Simulation summary

Crystal; Space group; Case; expt.; Theory; Remark; ω_max(Γ) [cm⁻¹]
AlCu₄Sc; F-43m; -; -; HSE06 hybrid DFT; without LO-TO splitting; 325
CsSbS₂; R3m; -; -; r2SCAN meta-GGA; without LO-TO splitting; 253
Pd₅Ge₇; I4mm; -; -; r2SCAN meta-GGA; without LO-TO splitting; 257
Sn₂Cd₄SeTe₅; P3m1; -; -; MACE-MPA-0 (machine-learned potential); without LO-TO splitting; 126
BiTeS; C2/m; -; -; PET-OMAD-S (machine-learned potential); without LO-TO splitting; 210
Ni₂NbSi₂; P4/mbm; -; -; DFT (PBEsol); without LO-TO splitting; 390
LaLuS2; R-3m; -; -; r2SCAN meta-GGA; without LO-TO splitting; 293
manganese aluminum (MnAl); Pm-3m; (110) plane strained biaxially by +1.6%; -; HSE06 hybrid DFT; without LO-TO splitting; 285
SnAlAg; F-43m; -; -; DFT-LDA; without LO-TO splitting; 181
BaSbAsO₆; P312; -; -; DFT-LDA; without LO-TO splitting; 690
iron monotelluride (FeTe); P6₃/mmc; cell parameters taken from PdTe; -; CHGNet 0.3.0 (machine-learned potential); without LO-TO splitting; 108
Hf3TiCN3; I4mm; -; -; DFT (PBEsol); without LO-TO splitting; 643
C40 CrSi2; P6222; -3% biaxial strain in the (0001) plane; unstrained CrSi2 (P6422): highest zone-centre phonon 456 cm⁻¹ (single crystal, 295 K, circularly polarised Raman); DFT (PBEsol); without LO-TO splitting; 512
SnCo₂Ge₂; P-3m1; -; -; r2SCAN meta-GGA; without LO-TO splitting; 318
Si₂Ge₃C; Imm2; +0.75% shear deformation between [010] and [100]; -; r2SCAN meta-GGA; without LO-TO splitting; 651
CuCo₂Nb₃; P-3m1; [11-20] axis strained by +2%, remaining dimensions unchanged; -; DFT (PBEsol); without LO-TO splitting; 255
GaZn₂PN₄; I-4; -; -; PET-MAD-S 1.6 (machine-learned potential); without LO-TO splitting; 869
TiAuAgCs₂S₄; C222; 0.5 GPa; -; r2SCAN meta-GGA; without LO-TO splitting; 405
half-Heusler CaLiP; F-43m; -; -; PET-OMAD-S (machine-learned potential); without LO-TO splitting; 283
Zn₆S₅Te; P3m1; -; -; DFT (PBEsol); without LO-TO splitting; 339
TlY₂CsS₄; P-6m2; -; -; r2SCAN meta-GGA; without LO-TO splitting; 310
ZnLuCa; I4mm; -; -; DFT (PBEsol); without LO-TO splitting; 162
GeSi₃O₈; Pmmm; -; -; DFT (PBEsol); without LO-TO splitting; 912
In₈P₇As; P3m1; -; -; PET-OMat-S (machine-learned potential); without LO-TO splitting; 316